Li₂NbBiO₆ (space group R3̄, #148), neutral vacancy on the Nb sublattice, periodic cell with 40 atoms | DFT-PBEsol | mean outward NN displacement Δr around the defect 0.140 Å | max. displacement of host atoms 1.092 Å
GaAl₅Sb₆ (space group P3m1, #156), neutral interstitial Sb, periodic cell with 36 atoms | DFT-r2SCAN | max. displacement of host atoms 1.429 Å
B3PSb2 (space group P3m1), neutral Sb vacancy (site 1 of 2), under +1% of biaxial strain in the (0001) plane ({111} on the underlying cubic axes), 54-atom cell | DFT-r2SCAN | net spin magnetisation per cell 1 μ_B | max. atomic spin moment ms 0.277 μ_B
SnGeSb₄Te₂Se₆, ultrathin sheet | PET-OMAD-S (machine-learned potential) | ΔE_mix vs. isostructural 2D SnGeSb₄Te₈ and 2D SnGeSb₄Se₈ 24.40 meV/atom
MnP-type WP | DFT-PBEsol (remark: doubtful: it includes the strain energy of another functional's geometry) | E_f -0.4 eV/atom
Mg₂SnGeO₆ (space group R3, #146) | DFT-PBEsol (remark: doubtful) | harmonic mean of the directional hole effective masses 1.937 mₑ
alpha-LiAlO₂ (space group R3̄m, #166) | DFT-PBE | computed band gap 6.2 eV
HfNBr (space group Pmmn), sheet, 3 layers | PBE+D3(BJ) | average nearest-neighbor distance ⟨dNN⟩ 2.333 Å | vertical distance between the top and bottom atoms 23.15 Å | average interlayer spacing 8.628 Å
NaLi₃Cr₂O₈ (space group C2/m, #12) | DFT-PBEsol (remark: doubtful) | electron effective mass 4.41 mₑ
Al₃PAs₂(112̄0) slab (space group P3m1, #156), 6.0-Å-thick slab | DFT-r2SCAN | IP 5.6 eV
TiTaAl2 (space group Amm2) | DFT-PBEsol | DOS within ~0.4 eV of EF 0.661 states/eV per atom
low cristobalite (SiO₂), (001) facet, 5.3-Å-thick slab | RPBE | conduction band minimum below the vacuum level 4.6 eV; vs experimental value: SiO2 (phase not stated): electron affinity 0.9 eV
Y₂CdSe₄ (space group I4₁/amd, #141), S incorporated on the Se sublattice, 1 out of 16 | mBJ | computed widest gap in the density of states around EF 1.569 eV | computed energy gap between occupied and unoccupied states 1.569 eV
Ga₂NAs (space group P3m1, #156), Ge incorporated on the As sublattice (site 1 of 4), 8.33% Ge doping | vdW-DF2 | DOS within ~0.4 eV of EF 0.128 states/eV per atom
BaPbTiSnO₆ (space group F4̄3m, #216) | MACE-MPA-0 (machine-learned potential) (remark: doubtful: the cell and its end members may not have kept one structure) | excess enthalpy over a mechanical mixture of Fm3̄m Ba₂TiSnO₆ and Fm3̄m Pb₂TiSnO₆ -7.541 meV/atom
rutile GeO₂(100) slab, 9.0-Å-thick slab | DFT-HSE06 | computed direct gap Eg,dir 3.701 eV; vs experimental value: bulk GeO2 (rutile, P42/mnm): optical gap 5.35 eV (direct-allowed transition)
scheelite-type RbTcO₄(001) slab, 13.1-Å-thick slab | DFT (LDA) | conduction band minimum below the vacuum level 4.2 eV
Ge2SiC (space group P3m1), neutral Ge vacancy (next to 3 Ge and 1 Si), 32-atom cell | DFT-PBEsol | DOS within ~0.4 eV of EF 0.158 states/eV per atom
CdCr₂Se₄ spinel | PBE+U | magnetic moment per atom 0.9 μ_B/atom; vs experimental value: saturation moment per atom 0.8443 μB (single crystal, 4.5 K, dc saturation magnetization at 60 kOe)
PtNiSi2, (010) film, about 12 Å thick (on the ordered crystal's own axes), with Co for the outermost Pt | DFT-r2SCAN | work function 4.7 eV
Zr6C5N (space group P-31m) | DFT-PBEsol | crystal density 6.845 g/cm3 | average nearest-neighbor distance ⟨dNN⟩ 2.313 Å | a-axis lattice constant 5.689 Å | lattice parameter c 5.378 Å | average distance d_avg from N to the 6 nearest atoms 2.304 Å | average distance d_avg from C to the 6 nearest atoms 2.329 Å
beta-GaSe, ultrathin sheet, 4-layer stack | HSE06@PBE | conduction band minimum below the vacuum level 3.7 eV; vs experimental value: GaSe (phase not stated): electron affinity 3.35 eV
RhBi, (101̄0) surface slab, approximately 7 Å thick, with Sn on the outermost Bi sites | DFT-PBE | average nearest-neighbor distance ⟨dNN⟩ 2.689 Å | vertical distance between the top and bottom atoms 5.211 Å | nearest-neighbour separation between a substitutional atom and the host film 2.661 Å
HfNbTi₂O₈ (space group Pmmm, #47), neutral vacancy on the O sublattice (next to 1 Nb and 2 Ti), periodic cell with 36 atoms | LAK | DOS within ~0.4 eV of EF 0.196 states/eV per atom
HfZrSnGeO₈ (space group Pm, #6) | DFT-PBEsol | bulk modulus 214 GPa
Sn₃S₅Se (space group P3m1, #156) | DFT (LDA) | computed widest gap in the density of states around EF 0.636 eV | computed energy gap between occupied and unoccupied states 0.636 eV
CuI (space group P3m1, #156), ultrathin sheet, 4-layer stack | GLLB-SC | electron effective mass 0.29 mₑ
MgO, neutral vacancy on the O sublattice, supercell size: 32 atoms, chemical potential limit: O-rich | rev-vdW-DF2 | formation energy 7.2 eV
CaF₂ (space group Fm3̄m, #225) | HSE06@PBE | computed band gap 9.2 eV; vs experimental value: band gap 12.0 eV (approximate value)
YMnAl (space group P4/nmm), (100) surface, 10.5 Å film | DFT-PBEsol | average nearest-neighbor distance ⟨dNN⟩ 2.585 Å | film thickness (nucleus to nucleus) 8.575 Å | minimum distance between any two atoms 2.405 Å
Sn2Si3C2Ge3 (space group Cm) | PET-OMat-S (machine-learned potential) | softest optical mode frequency at q = 0 (negative if unstable) 64.31 cm⁻¹
KInTe₂ (space group I4/mcm, #140), Ti incorporated on the In sublattice, 1 out of 8 | DFT-PBEsol | net spin magnetisation per cell 0.999 μ_B | max. atomic spin moment ms 0.694 μ_B